First-principles data

rhombohedral LiCuF2 (#166) by r2SCAN+rVV10 with independent particles and HSE06's gap, where absorption reaches 1 per μm (remark: by direct transitions alone, 1.10 eV above the indirect gap) => E(α = 1 μm⁻¹) 4.72 eV
α-RuP4 (P21/c) by DFT-r2SCAN => volume per atom 15.5 Å^3/atom [measured: RuP4 (P-1): volume = 15.44 Å³/atom (diffraction)]